Computed values

Bi2Sb4S4Te5 (space group Cm, no. 8), two-dimensional crystal, 1 layer thick / PBEsol+D3 / computed smallest direct gap 0.728 eV
ordered In0.875Ga0.125Se (space group Cm, no. 8), two-dimensional crystal, 1 layer thick / LDA / computed smallest direct gap 1.510 eV
MgSnN2 (magnesium tin nitride) (space group I-42d, no. 122), (110) slab, 3.4-Å-thick slab / HSE / computed smallest direct gap 2.410 eV; vs experiment: bulk MgSnN2 (alloy, Fm-3m): band gap = 2.3 eV
ordered CdSe0.5Te0.5(100) slab (space group Pmn21, no. 31), 4.5-Å-thick slab / LDA / computed smallest direct gap 2.102 eV
Cd4ZnSeTe4 (space group I-4m2), (100) surface, 9.0 Å film / HSE / computed smallest direct gap 2.122 eV
Zn3Se2Te (space group Cc, no. 9) / HSE12 / computed smallest direct gap 2.467 eV / hole mass (harmonic mean over directions) 0.347 m_e
ordered Hg0.6Zn0.4Te (space group Imm2, no. 44) / HSE / computed smallest direct gap 0.656 eV
ordered Cd0.2Hg0.8S0.2Se0.8(100) slab (space group Imm2, no. 44), 8.6-Å-thick slab / HSE / computed smallest direct gap 1.393 eV